When NiAs-type AlP (P63/mmc) is calculated with PET-OMat-S (machine-learned potential), the V/N is 16.2 A^3/atom.

We ran PBEsol on Zn7S3Se4 (Imm2) and found that its V/N is 21.0 A^3/atom.

We ran rev-vdW-DF2 on TaMoSe4 (C2/m) and found that its V/N is 21.2 A^3/atom.

We ran MACE-MPA-0 (machine-learned potential) on Sc4Ge2O (I4/mmm) and found that its V/N is 18.1 A^3/atom.

When CrMoB (P4/nbm) is calculated with r²SCAN, the V/N is 10.7 A^3/atom.

When Ti4Ru3Cu (Fmmm) is calculated with PBEsol, the V/N is 14.1 A^3/atom.

When WPtAu (P4/nmm) is calculated with PBEsol, the V/N is 15.9 A^3/atom.

When Hf6CrSn2 (P-62m) is calculated with PBEsol, the V/N is 20.3 A^3/atom.

We ran SevenNet-l3i5 (machine-learned potential) on Ti4Mo2CoNi (I4/mmm) and found that its V/N is 14.5 A^3/atom.

When Ba2SrMg3O6 (C2) is calculated with HSEsol, the V/N is 15.9 A^3/atom.

When AuAg2Sn4 (C2/m) is calculated with SevenNet-0 (machine-learned potential) (remark: doubtful: it relaxed to a cell whose proportions differ from the given one's by over 8%), the V/N is 24.0 A^3/atom.

When Zr2Ni2Au (P4/mbm) is calculated with r²SCAN, the V/N is 16.2 A^3/atom.

We ran TPSS on Ag2Au3Sn (C2) and found that its V/N is 18.2 A^3/atom.

When BiGaO3 (Cm) is calculated with r²SCAN, the V/N is 13.1 A^3/atom.

We ran PBEsol on Hf3V3Ag4 (Amm2) and found that its V/N is 16.9 A^3/atom.

We ran PBEsol on Ni6AuZn5 (P2/m) and found that its V/N is 11.9 A^3/atom.

When Al2SnBr6 (R3) is calculated with HSE06+D3, the V/N is 35.3 A^3/atom.

We ran PBEsol on Y6Cu6InGe2 (C2/m) and found that its V/N is 19.5 A^3/atom.

Measurements on TiO2 (P42/mnm) find a volume of 10.41 Å³/atom (diffraction). When rutile TiO2 (P42/mnm) is calculated with PBE0, the V/N is 10.3 A^3/atom.

When La6Li6BiSb7 (R3) is calculated with PBEsol, the V/N is 24.3 A^3/atom.

We ran SCAN+rVV10 on Li3AcP2 (P-3m1) and found that its V/N is 18.7 A^3/atom.

We ran PET-OMat-S (machine-learned potential) on Y4ZnAl (P4/mmm) and found that its V/N is 26.7 A^3/atom.

As measured, Rb2SnCl6 (Fm-3m) has a volume of 28.94 Å³/atom (diffraction). We ran PBEsol on vacancy-ordered double perovskite Rb2SnCl6 (Fm-3m) and found that its V/N is 28.6 A^3/atom.

When ordered Sc2Hf0.5Ti0.5O5 (Amm2) is calculated with PBEsol, the V/N is 12.8 A^3/atom.

Experiment gives Al2O3 (R-3c) a volume of 8.47 Å³/atom (diffraction). When Al2O3 (P63/mmc) is calculated with HSE06, the V/N is 9.0 A^3/atom.

We ran PBEsol on Pb2CdSnTe4 (R3m) and found that its V/N is 31.1 A^3/atom.

We ran PBEsol on ordered CdS0.4Se0.2Te0.4 (Cm) and found that its V/N is 28.9 A^3/atom.

Experiment gives AgInS2 (I-42d) a volume of 24.16 Å³/atom (diffraction). We ran PBEsol on tetragonal AgInS2 and found that its V/N is 23.8 A^3/atom.

We ran PBEsol on Zr2TiN (Immm) and found that its V/N is 16.5 A^3/atom.

When Ba3Cu2O5 (Immm) is calculated with PBEsol, the V/N is 15.8 A^3/atom.

Measurements on Cs2NaCrF6 (R-3m) find a volume of 17.06 Å³/atom (diffraction). When Cs2NaCrF6 (Fm-3m) is calculated with PET-OMat-S (machine-learned potential), the V/N is 17.4 A^3/atom.

When LaYScGa2 (F222) is calculated with r²SCAN, the V/N is 25.9 A^3/atom.